DFT results

Crystal  Symmetry  System  measured  Functional  Remark  Result
zinc-blende beryllium selenide  No. 216  (001) plane strained biaxially by +1.5%  BeSe (F-43m): highest zone-centre phonon 501 cm⁻¹ (film, Raman scattering)  r2SCAN meta-GGA  without LO-TO splitting  highest optical phonon frequency at Γ 483 cm-1
In5AsSb4  Imm2  -  -  r2SCAN meta-GGA  -  formation energy from the elements -0.3 eV atom⁻¹
Cu₇Ni  No. 225  using the PdCu₇ cell parameters  -  r2SCAN meta-GGA  -  theoretical energy band gap 0.0 eV
PS2  C2/m  -  -  PET-OMat-S+D3(BJ) (machine-learned potential)  without LO-TO splitting  highest optical phonon frequency at Γ 513 cm-1
LiAuH2  R-3m  -  -  optB88-vdW  -  bulk elastic modulus 41 GPa
NiNb  No. 123  -  -  HISS  -  electronic density of states near the Fermi level (within about 0.2 eV) 0.629 states/eV per atom; mean Fermi velocity ⟨vF⟩ 6.216 10⁵ m/s; second-order elastic constant C11 295.5 GPa; second-order elastic constant C12 190.1 GPa; second-order elastic constant C13 153.0 GPa; second-order elastic constant C33 337.3 GPa
BiTl₂YSe₂S₂  No. 10  -  -  r2SCAN meta-GGA  -  atomic volume 28 A^3/atom
BiTi₂Zr₂Sb  No. 107  -  -  DFT-LDA  -  theoretical energy band gap 0.0 eV
AlMoTi₂N₂  No. 44  pressurized to 8 GPa  -  r2SCAN meta-GGA  -  electronic density of states near the Fermi level (within about 0.2 eV) 0.622 states/eV per atom
titanium orthosilicate  No. 13  -  -  DFT (PBEsol)  -  Debye temperature (elastic) 878.7 K
ZnMg₃O₄  No. 65  (001) plane strained biaxially by +1%  -  rigid-ion Morse (force field)  -  atomic volume 10 A^3/atom
titanium dioxide  No. 12  -  TiO2 (P42/mnm): volume 10.38 Å³/atom (diffraction)  LDA+U  -  atomic volume 12 A^3/atom
SnAg₂  No. 15  -  -  HISS  -  electronic density of states near the Fermi level (within about 0.2 eV) 0.231 states/eV per atom
In₂ScRbI₆  No. 146  -  -  PET-MAD-S 1.6 (machine-learned potential)  -  GH 1.88 GPa; Hill-averaged Young's modulus 5.32 GPa; second-order elastic constant C11 13.45 GPa; second-order elastic constant C12 11.82 GPa; second-order elastic constant C13 8.09 GPa; second-order elastic constant C33 11.08 GPa
K₅RbP₂  No. 156  +1.5% (0001) biaxial strain, out-of-plane dimension fixed  -  HSE06 hybrid DFT  without LO-TO splitting  highest optical phonon frequency at Γ 173 cm-1
Zn₃PI₃  No. 6  -2.4% strain applied along the [100] axis  -  HSE06 hybrid DFT  -  theoretical energy band gap 3.0 eV